Calculated properties

With rev-vdW-DF2, we obtain for α-SnS (Pnma) (remark: doubtful) a calculated band-gap energy of 0.90 eV. In the lab, it shows a band gap of 1.15 eV (orthorhombic layered, 80 K, optical absorption).
Calculations on Si₆C (R3m) (uniaxial [112̄0] strain of -0.75%) with DFT (PBEsol) yield a DOS near EF (about ±0.4 eV) of 0.117 states/eV per atom, an E(ε) − E(0) of 0.381 meV per atom and a uniaxial stress (tension positive) of -0.942 GPa.